Calculated properties

In6S7 in P21/m was studied in r2SCAN, where its formation energy from the elements equals -0.71 eV/atom.

Ac2MgIn in Fm-3m was studied in PBEsol, where its formation energy from the elements equals -0.28 eV/atom.

Within r2SCAN, ZnHfO3 in R-3c is found to have a formation energy from the elements of -2.86 eV/atom.

Zr4TiSnO12 in P21 was studied in r2SCAN, where its formation energy from the elements equals -3.31 eV/atom.

Ti5ON4 in I4/m was studied in r2SCAN, where its formation energy from the elements equals -2.10 eV/atom.

La5Sb3 in P63/mcm was studied in r2SCAN, where its formation energy from the elements equals -1.18 eV/atom. Experimentally, it has a formation enthalpy of -853.7 kJ/mol (300 K, direct-reaction isoperibol calorimetry).

Within r²SCAN+rVV10, NiW2S6 in P-3m1 is found to have a formation energy from the elements of -0.71 eV/atom.

Cu4Ge in I4/m was studied in r2SCAN, where its formation energy from the elements equals 0.02 eV/atom.